First-principles data

When cubic GeSe is calculated with PBE (remark: doubtful: the gap is so narrow that the bands may be crossed or inverted), the theoretical Eg (direct) is 0.119 eV. As measured, GeSe (orthorhombic layered, Pnma) has a smallest direct gap of 1.21 eV (300 K, photoreflectance).